rhombohedral TiBi₂ZnO₆ (space group #146); DFT (PBEsol); formation energy -1.90 eV/atom
ZrVN2 (space group P-3m1), -3% biaxial strain in the (0001) plane; SevenNet-l3i5 (machine-learned potential); strain energy per atom 27.94 meV per atom; mean biaxial stress (tension positive) -14.58 GPa
cubic GaLu₂Mg (space group #225); vdW-DF-cx; density of states N(E) averaged over approximately EF ± 0.2 eV 0.595 states/eV per atom; average electron speed at the Fermi level 3.902 10⁵ m/s
orthorhombic Ti₃HfC₂N₂ (space group #25); DFT (PBEsol); volume per atom 10.2 Å3/atom
hexagonal VInP₂Br₂ (space group #187), uniaxial strain ε = -1% along [11̄00]; DFT-LDA; volume per atom 21.8 Å3/atom
tetragonal Al₆WNb (space group #123), under 12 GPa pressure; r2SCAN meta-GGA; volume per atom 14.3 Å3/atom
rock salt VN (space group #225); GFN1-xTB (tight binding); longitudinal wave speed cL in a polycrystal 5.836 km s⁻¹; speed of sound (shear waves, polycrystal) 2.679 km s⁻¹; Debye temperature derived from elastic moduli 443.3 K; vs experiment: Debye temperature 527 K (NaCl type, 298 K, diffraction, X-ray Debye-Waller factors)
WVN2 (space group P3m1), +3.6% shear strain between [1-100] and [11-20]; DFT-LDA; density of states N(E) averaged over approximately EF ± 0.2 eV 0.805 states/eV per atom; strain energy per atom 3.916 meV per atom; τ 2.950 GPa
VSi5C6 (space group P-4m2), at 7.5 GPa; DFT (PBE); calculated energy band gap 0.00 eV
monoclinic AlB₃N₄ (space group #12); PET-OMat-S (machine-learned potential) (remark: doubtful: it includes the strain energy of another functional's geometry); formation energy -0.93 eV/atom
Ge4O5 (space group I4/m); DFT (PBE); formation energy -0.85 eV/atom
orthorhombic HfZrPb₂O₆ (space group #25), -2% (001) biaxial strain; r2SCAN meta-GGA; strain energy per atom 8.680 meV per atom; mean biaxial stress (tension positive) -4.503 GPa
monoclinic ZrGeSi₄N₈ (space group #6), -2.4% (001) biaxial strain; GFN1-xTB (tight binding) (remark: doubtful); average electron effective mass 3.37 m0
orthorhombic Sn₂PbBaO₆ (space group #25); DFT (PBEsol); volume per atom 14.0 Å3/atom
orthorhombic HfSrO₃ (space group #74); DFT (PBE); theoretical density 7.504 g/cm³; nearest-neighbor distance averaged over all atoms 2.177 angstrom; lattice parameter along the a axis 5.824 angstrom; lattice parameter b 8.183 angstrom; c-axis lattice parameter 5.834 angstrom; ⟨d⟩ from the Hf site to its 6 NNs 2.088 angstrom; vs experiment: HfSrO3 (perovskite): density 7.74 g/cm³ (from unit-cell volume)
monoclinic Sb₄S₃Se₃ (space group #10); PBE+D3(BJ); ⟨d⟩ from the Sb site to its 6 NNs 2.823 angstrom
monoclinic MoW₂Ge₂Si₄ (space group #8), uniaxial strain ε = -3% along [010]; DFT (PBEsol); lattice parameter along the a axis 8.609 angstrom; lattice parameter b 3.135 angstrom; c-axis lattice parameter 9.805 angstrom; theoretical density 9.782 g/cm³; nearest-neighbor distance averaged over all atoms 2.589 angstrom; shortest bond length from Ge to its first coordination sphere 2.627 angstrom
rhombohedral AuNiMn₂Sb₂ (space group #160); vdW-DF-cx; density of states N(E) averaged over approximately EF ± 0.2 eV 0.232 states/eV per atom; spin polarisation of the electronic states near the Fermi level 55.21 %; maximum local spin moment 4.147 μ_B
rhombohedral VGaGe₂ (space group #160); rev-vdW-DF2; calculated energy band gap 0.00 eV
trigonal Al₃BiLa₂O₉ (space group #164); DFT (PBE); Voigt–Reuss–Hill shear modulus 120.3 GPa; Young's modulus E in the Hill approximation 298.1 GPa; elastic tensor component C11 367.7 GPa; elastic tensor component C12 109.9 GPa; elastic tensor component C13 92.91 GPa
cubic SnRb₂I₆, -2.4% (001) biaxial strain; PET-MAD-S 1.6 (machine-learned potential); volume per atom 42.4 Å3/atom; vs experiment: unstrained SnRb2I6 (Fm-3m): volume 43.36 Å³/atom (diffraction)
orthorhombic RuZrSr₂O₆ (space group #53); DFT (PBE); volume per atom 13.3 Å3/atom
orthorhombic AlLaO₃ (space group #74), +1.2% (001) biaxial strain; DFT (PBEsol) (remark: doubtful); hole effective mass (harmonic mean over directions) 1.544 m0
AuLi (space group Pm-3m), on the lattice of PdLi; DFT-LDA; density of states N(E) averaged over approximately EF ± 0.2 eV 0.270 states/eV per atom
monoclinic IrCS₄ (space group #14), uniaxial strain ε = -1.5% along [100]; PET-MAD-S 1.6 (machine-learned potential); volume per atom 17.9 Å3/atom
hexagonal SnMgSSe (space group #187), under 3 GPa pressure; rev-vdW-DF2; relative volume change -11.01 %
beta-GaSe (space group #194); DFT-LDA; volume per atom 23.5 Å3/atom; vs experiment: volume 24.13 Å³/atom (diffraction)
cubic Mo₄NbLu (space group #216); PET-OMat-S (machine-learned potential); lowest q = 0 optical phonon frequency ν_opt (minus sign if imaginary) 141.5 cm^-1
rhombohedral Co₇Mo₃W₃ (space group #160); DFT (PBEsol); net magnetic moment μ 0.09 μ_B/atom
tetragonal SnSi₄Ge₅ (space group #82), uniaxial strain ε = -1.6% along [001]; GFN1-xTB (tight binding); strain energy per atom 1.362 meV per atom; tension-positive uniaxial stress -1.116 GPa
monoclinic Ni₂CoIrSi₈ (space group #8); SevenNet-0 (machine-learned potential); formation energy -0.43 eV/atom
hexagonal Sn₃Zr₅O (space group #193), shear strain of +6.75% between the [0001] and [11̄00] directions; PET-OMAD-S (machine-learned potential); strain energy per atom 16.24 meV per atom; τ 4.264 GPa